Formula, Space group, System, Functional, Remark, Result, measured
TiSb, P213, -, PBEsol+DMFT, -, long-time d-shell moment in the paramagnet (maximum over sites) 0.132 μ_B; largest instantaneous d-shell moment m_inst 1.673 μ_B; quasiparticle mass renormalisation 1.190, -
Ba2Zn7Sn, "P-4m2, #115", -, r²SCAN+D3(BJ), -, density of states within about 0.2 eV of the Fermi energy 0.581 states/eV per atom, -
Al2B6N5P3, "P3m1, #156", -, r²SCAN0, -, theoretical bandgap energy 1.83 eV, -
Zr2Au4Cd3, "P-3m1, #164", -, DFT (r2SCAN), -, unit-cell edge length a 4.730 angstrom; lattice constant c 8.999 angstrom; crystal density 12.45 g/cm3; mean nearest-neighbor separation 2.862 angstrom, -
LiNbO2, P63/mmc, -3% uniaxial strain along [1-100], DFT-PBEsol, -, atomic volume 9.2 Å^3/atom, unstrained LiNbO2 (P63/mmc): volume 9.66 Å³/atom (diffraction)
wolframite-type GaTaO4, -, -, rev-vdW-DF2, -, theoretical smallest direct gap 3.735 eV, -
fcc Pd, -, "+1.5% equibiaxial strain in (111), other strain components zero", GFN1-xTB (tight binding), -, strain energy 7.167 meV atom⁻¹; ⟨σ∥⟩ (tension positive) 4.334 GPa, -
FeBi2F8, "C2/m, #12", under biaxial strain of +1.5% in the (001) plane, DFT (r2SCAN), -, max. atomic spin moment ms 3.539 μ_B; strain energy 2.144 meV atom⁻¹; ⟨σ∥⟩ (tension positive) 1.583 GPa, -
HfZrMo2O10, P-1, -, DFT (r2SCAN), -, theoretical smallest direct gap 2.534 eV, -
Ag4Sn, "R-3m, #166", -, DFT-PBEsol, -, formation energy from the elements 0.06 eV per atom, -
Hf2Zr2NbN5, "R-3m, #166", -, PET-OMat-S (machine-learned potential), -, bulk modulus B 248 GPa, -
SrPtBr6, R-3m, -, r²SCAN+D3(BJ), -, harmonic mean of the directional hole effective masses 1.813 m_0, -
Cu2ZnSi2, "C2/m, #12", under biaxial strain of -1% in the (001) plane, r²SCAN-L, -, density of states within about 0.2 eV of the Fermi energy 0.290 states/eV per atom, -
ordered Sn0.2Ge0.8Se, "Immm, #71", "uniaxial strain ∥ [001]: +2%, transverse dimensions constant", hybrid DFT (HSE06), -, theoretical bandgap energy 0.00 eV, -
PtNb2Se6, "C2/m, #12", under biaxial strain of -0.8% in the (010) plane, r²SCAN+D3(BJ), -, unit-cell edge length a 12.44 angstrom; lattice parameter b 3.391 angstrom; lattice constant c 10.34 angstrom; crystal density 7.275 g/cm3; mean nearest-neighbor separation 2.521 angstrom; smallest first-neighbour distance of selenium 2.444 angstrom, -
CsCl-type PuSe, -, -, vdW-DF2, -, theoretical bandgap energy 0.00 eV, -
CaPbSn2O6, Fm-3m, -, DFT-PBEsol, -, ΔE (vs. Pmm2 phase) 27.90 meV atom⁻¹, -
As8Te3, R-3m, "-4.5% biaxial strain in the (0001) plane, other dimensions held", r²SCAN+D3(BJ), -, density of states within about 0.4 eV of the Fermi energy 0.230 states/eV per atom; ⟨σ∥⟩ (tension positive) -7.606 GPa, -
AgCu4CoSn2, Pmm2, -2% biaxial strain in the (010) plane, PBEsol+DMFT, -, long-time d-shell moment in the paramagnet (maximum over sites) 0.923 μ_B; largest instantaneous d-shell moment m_inst 1.553 μ_B; quasiparticle mass renormalisation 2.096, -
C2H6Cl5TaTe, Cmc21, at 4 GPa, rVV10, without LO-TO splitting, highest Γ-point phonon frequency 3128 1/cm, -
TaMnAl2, "P4/mmm, #123", -, DFT (r2SCAN), doubtful: it relaxed to a cell whose proportions differ from the given one's by over 8%, C12 24.77 GPa; C13 84.92 GPa; C33 171.7 GPa; C44 116.6 GPa; max. atomic spin moment ms 3.231 μ_B; VRH Poisson's ratio 0.244, -
BiAs5Se6Te3, P3m1, -, rev-vdW-DF2, -, formation energy from the elements -0.08 eV per atom, -
Ge2C3, C2/m, on the lattice of Si2C3, DFT-PBEsol, -, strong-absorption onset (α = 10 μm⁻¹) 2.516 eV; power reflection coefficient at 589 nm 33.85 %; index of refraction at 589 nm 3.764; extinction coefficient at 589 nm 0.257; index of refraction at 193 nm 3.056; extinction coefficient at 193 nm 2.438, -
Pt2PbSn, Fdd2, -, DFT-PBEsol, -, atomic volume 21.0 Å^3/atom, -